DFT results

compound & symmetry & case & theory & result & lab value \\
\hline
wurtzite gallium(III) phosphide & - & +2% (10-10) biaxial strain & DFT-LDA & frequency of the lowest Γ-point optical mode (negative values denote imaginary frequencies) 76.95 cm-1 & - \\
ordered ZnS0.25Se0.5Te0.25 & P3m1 & - & DFT (r2SCAN) & frequency of the lowest Γ-point optical mode (negative values denote imaginary frequencies) 38.57 cm-1 & - \\
ordered Hg0.5Zn0.5Te0.25Se0.75 & Fmm2 & keeping the Cd2Zn2TeSe3 lattice & PET-OMat-S (machine-learned potential) & frequency of the lowest Γ-point optical mode (negative values denote imaginary frequencies) 25.84 cm-1 & - \\
SiO2 & P6422 & -1.6% biaxial strain in the (0001) plane & PET-MAD-S 1.6 (machine-learned potential) & frequency of the lowest Γ-point optical mode (negative values denote imaginary frequencies) -96.60 cm-1 & - \\
vacancy-ordered double perovskite Rb2SnCl6 & Fm-3m & -3% uniaxial strain along [110] & DFT (r2SCAN) & frequency of the lowest Γ-point optical mode (negative values denote imaginary frequencies) 20.34 cm-1; orientationally averaged electronic relative permittivity εr,∞ 2.771; isotropically averaged refractive index n(λ → ∞) 1.665 & unstrained Rb2SnCl6 (Fm-3m): refractive index 1.665 (powder, at 589 nm, grain immersion in white light) \\
ordered Ga0.5Al0.5P0.75As0.25 & Amm2 & +1.8% shear, axes [001] and [010] & DFT (PBEsol) & frequency of the lowest Γ-point optical mode (negative values denote imaginary frequencies) 65.85 cm-1; orientationally averaged electronic relative permittivity εr,∞ 9.918; isotropically averaged refractive index n(λ → ∞) 3.149 & - \\
TiSSe & - & atomically thin sheet, ε_biax = +2% in plane & PET-OMat-S (machine-learned potential) & frequency of the lowest Γ-point optical mode (negative values denote imaginary frequencies) 46.37 cm-1 & - \\
yttrium orthotantalate (YTaO4) & P-4m2 & - & SevenNet-0 (machine-learned potential) & frequency of the lowest Γ-point optical mode (negative values denote imaginary frequencies) -133.8 cm-1 & - \\
α-hafnium metal & - & - & DFT (PBE) & frequency of the lowest Γ-point optical mode (negative values denote imaginary frequencies) 82.14 cm-1 & - \\
Hg4BeTe5 & Imm2 & - & MACE-MPA-0+D3(BJ) (machine-learned potential) & frequency of the lowest Γ-point optical mode (negative values denote imaginary frequencies) 13.75 cm-1 & - \\
ordered Rb0.5K0.5PbI3 & P4/mmm & - & MACE-MPA-0 (machine-learned potential) & frequency of the lowest Γ-point optical mode (negative values denote imaginary frequencies) -47.25 cm-1 & - \\
NaPb3 & Pm-3m & - & PET-OMat-S (machine-learned potential) & frequency of the lowest Γ-point optical mode (negative values denote imaginary frequencies) 28.66 cm-1 & - \\
Cs2SnI6 & Fm-3m & - & PET-OMAD-S (machine-learned potential) & frequency of the lowest Γ-point optical mode (negative values denote imaginary frequencies) 13.64 cm-1 & - \\
TiSi2-type RuAl2 & - & -2% uniaxial strain parallel to [100] & PET-MAD-S 1.6 (machine-learned potential) & frequency of the lowest Γ-point optical mode (negative values denote imaginary frequencies) 131.5 cm-1 & - \\
aluminium nitride (AlN) & - & atomically thin sheet, ε_biax = +0.8% in plane & rev-vdW-DF2 & frequency of the lowest Γ-point optical mode (negative values denote imaginary frequencies) 426.0 cm-1 & - \\
NiAg & R-3m & - & SevenNet-0 (machine-learned potential) & frequency of the lowest Γ-point optical mode (negative values denote imaginary frequencies) 94.73 cm-1 & - \\
NaBiSTe & Pmm2 & - & PET-OMAD-S (machine-learned potential) & frequency of the lowest Γ-point optical mode (negative values denote imaginary frequencies) -187.9 cm-1 & - \\
NbCrC & P3m1 & - & SevenNet-l3i5 (machine-learned potential) & frequency of the lowest Γ-point optical mode (negative values denote imaginary frequencies) 155.8 cm-1 & - \\
MoSeTe & R3m & -2.4% (0001) biaxial strain & PET-OMat-S+D3(BJ) (machine-learned potential) & frequency of the lowest Γ-point optical mode (negative values denote imaginary frequencies) 136.0 cm-1 & - \\
MgCdZnO3 & P3m1 & +4.5% uniaxial strain along [0001] & PET-OMAD-S (machine-learned potential) & frequency of the lowest Γ-point optical mode (negative values denote imaginary frequencies) 59.78 cm-1 & - \\
ordered Sn0.25Ge0.5Si0.25O2 & Cmm2 & - & PET-MAD-S 1.6 (machine-learned potential) & frequency of the lowest Γ-point optical mode (negative values denote imaginary frequencies) 162.4 cm-1 & - \\
LiInO2 & I41/amd & +2.4% biaxial strain in the (001) plane, other dimensions held & DFT (PBE) & frequency of the lowest Γ-point optical mode (negative values denote imaginary frequencies) 115.8 cm-1; orientationally averaged electronic relative permittivity εr,∞ 4.567; isotropically averaged refractive index n(λ → ∞) 2.137; extraordinary minus ordinary refractive index -0.010 & - \\
TaAl & P4/mmm & - & SCAN & frequency of the lowest Γ-point optical mode (negative values denote imaginary frequencies) 215.2 cm-1 & - \\
Ru4SiPb & P-6m2 & - & SevenNet-l3i5 (machine-learned potential) & frequency of the lowest Γ-point optical mode (negative values denote imaginary frequencies) -105.1 cm-1 & - \\
CdHgSTe & P3m1 & +1.6% biaxial strain in the (0001) plane & DFT (PBE) & frequency of the lowest Γ-point optical mode (negative values denote imaginary frequencies) 21.72 cm-1 & - \\
InGa2Sb3 & P3m1 & - & DFT-LDA & frequency of the lowest Γ-point optical mode (negative values denote imaginary frequencies) 33.35 cm-1 & - \\
ScTlSe2 & R-3m & - & DFT (r2SCAN) & frequency of the lowest Γ-point optical mode (negative values denote imaginary frequencies) 44.94 cm-1 & - \\
La2ScTl9 & P-3m1 & - & PET-OMAD-S (machine-learned potential) & frequency of the lowest Γ-point optical mode (negative values denote imaginary frequencies) -33.12 cm-1 & - \\
ordered Ba0.5Sr0.5PbO3 & P4/mmm & - & SevenNet-l3i5 (machine-learned potential) & frequency of the lowest Γ-point optical mode (negative values denote imaginary frequencies) -94.85 cm-1 & - \\
WMo & Cmmm & +2% biaxial strain in the (010) plane & PET-OMat-S (machine-learned potential) & frequency of the lowest Γ-point optical mode (negative values denote imaginary frequencies) 118.2 cm-1 & - \\
In3AlAs3Bi & R3m & - & PET-OMat-S (machine-learned potential) & frequency of the lowest Γ-point optical mode (negative values denote imaginary frequencies) 13.73 cm-1 & - \\
half-Heusler lanthanum platinum bismuthide & F-43m & - & DFT (PBEsol) & frequency of the lowest Γ-point optical mode (negative values denote imaginary frequencies) 89.54 cm-1 & - \\